HgZnSeTe (space group Pmm2, no. 25), (001) in-plane biaxial strain of +4.5% by PBE -> unit-cell parameter a 4.550 angstrom, unit-cell parameter b 4.605 angstrom, length of lattice vector c 5.889 angstrom, mass density 6.359 g/cm^3, avg. NN distance rNN 2.658 angstrom, shortest Te–neighbor distance in the first coordination shell 2.702 angstrom
PtMoSe2Te2, freestanding sheet, lattice fixed to that of ZrPtSe2Te2 by HSE06 -> maximum site-projected spin moment 2.003 μB
NiCo3Si8 (space group R-3m, no. 166) by PBE -> density of electronic states g(E) within roughly 0.4 eV on either side of the Fermi level 0.285 states/eV per atom
hexagonal Laves phase Fe2Ti, (0001) in-plane biaxial strain of -4.5% by EAM (force field) -> V/N 13 Å³/atom [measured: unstrained Fe2Ti (P63/mmc): volume 13.00 Å³/atom (diffraction)]
Fe5Co4Pd (space group P4/mmm) by PBEsol -> unit-cell parameter a 2.753 angstrom, length of lattice vector c 15.08 angstrom, mass density 9.030 g/cm^3, avg. NN distance rNN 2.439 angstrom, shortest Pd–neighbor distance in the first coordination shell 2.646 angstrom, first-shell Pd bond distance (max.) 2.753 angstrom
NbTa2C3 (space group P-3m1, no. 164) by r²SCAN -> density of states at the Fermi energy 0.275 states/eV per atom
antimony selenide (space group Pnma, no. 62), +3% strain applied along the [010] axis by PBE+D3(BJ) -> calculated band gap 0.7 eV [measured: unstrained Sb2Se3 (orthorhombic, Pnma): band gap 1.2 eV]
C40 chromium disilicide by r²SCAN -> bulk elastic modulus 220 GPa [measured: bulk modulus 172 GPa (single crystal)]
ZnCoTe2 (space group P-4m2, no. 115), +3% equibiaxial strain in (001), other strain components zero by B3LYP -> magnetic moment 0.0 μ_B/atom
ordered Mg0.5Zn0.5O (space group P3m1, no. 156) by vdW-DF-cx -> calculated lowest direct bandgap 1.848 eV [measured: Mg0.5Zn0.5O (alloy, P63mc): band gap 4.5 eV (film)]
WCr3N4 (space group P-6m2), -2.4% biaxial strain in the (11-20) plane, other dimensions held by PBE (remark: doubtful) -> density of electronic states g(E) within roughly 0.2 eV on either side of the Fermi level 0.630 states/eV per atom, strain energy Es 29.98 meV per atom, mean in-plane normal stress in the tension-positive convention -23.85 GPa
zincblende gallium bismuthide by PET-OMAD-S (machine-learned potential) -> polycrystalline longitudinal sound velocity 2.847 km/s, polycrystalline shear wave velocity 1.438 km/s, elastic Debye temperature θD 151.7 K
NiCo2Fe (space group Cmmm, no. 65) by r²SCAN (remark: doubtful: it includes the strain energy of another functional's geometry) -> ΔEf 0.0 eV/atom
Cu2CaBaO4 (space group Amm2, no. 38) by PBE -> first-shell Ca bond distance (max.) 2.751 angstrom
halite (sodium chloride) by PBE -> electron effective mass m* 0.40 m_e
TiScN2 (space group P4/mmm, no. 123) by LDA -> mass density 5.057 g/cm^3, avg. NN distance rNN 2.146 angstrom, unit-cell parameter a 3.040 angstrom, length of lattice vector c 4.293 angstrom, average nearest-neighbor distance at the 6-coordinate Sc site 2.149 angstrom
ordered In0.5Al0.5N (space group R3m, no. 160) by PBE -> bulk elastic modulus 150 GPa
Ta2SnNiO8 (space group C2/m, no. 12) by PBE -> V/N 14 Å³/atom
WReS2Se2 (space group P-6m2) by PBE+D3(BJ) -> density of electronic states g(E) within roughly 0.2 eV on either side of the Fermi level 0.378 states/eV per atom
NaCl-type calcium telluride, +1% strain applied along the [001] axis by PET-MAD-S 1.6 (machine-learned potential) -> lowest ω_opt(Γ) (< 0 if imaginary) 144.8 cm^-1
ordered GaTe0.5Se0.5, freestanding sheet by PBEsol (remark: doubtful) -> electron affinity 4.1 eV
ordered Ge0.5Si0.5O2 (space group Cmmm, no. 65), (001) in-plane biaxial strain of +1.5% by PBEsol (remark: without LO-TO splitting) -> top zone-centre optical mode 843 cm^-1
Al3Ga3NAs5 (space group Pmm2, no. 25), (001) in-plane biaxial strain of +0.8% by PBE -> directionally averaged hole effective mass (harmonic mean) 0.144 m_e, strain energy Es 0.978 meV per atom, mean in-plane normal stress in the tension-positive convention 0.922 GPa
Pd3PtGe2Si2 (space group Pm, no. 6), P = 6 GPa by r²SCAN -> density of electronic states g(E) within roughly 0.2 eV on either side of the Fermi level 0.223 states/eV per atom